Calculated properties

Cs2Fe2As2O9 [P-1]
functional: PBE+U
formation energy: -1.88 eV per atom

CeMg [Pm-3m], ε_[001] = +0.8%, uniaxial
functional: PET-OMat-S (machine-learned potential)
cell volume per atom: 28.0 A^3/atom
lab value: unstrained CeMg (Pm-3m): volume = 29.61 Å³/atom (diffraction)

K6Na3MnSb4 [P63/mmc]
functional: PBE
cell volume per atom: 34.6 A^3/atom

Pb5Hf4ZrO15 [Cmm2]
functional: PBE
cell volume per atom: 14.7 A^3/atom

GeCSi2O8 [P3], at a pressure of 15 GPa
functional: HSE06@PBE
calculated direct band gap: 6.664 eV

CrTiN2 [P4/mmm]
functional: PBE
cell volume per atom: 9.3 A^3/atom

Li2TaNbO6 [Amm2]
functional: PBE
longest Li–X distance (X = first-shell neighbor): 2.056 Å

Y2AlN3 [P63mc]
functional: PBE
calculated bandgap: 1.75 eV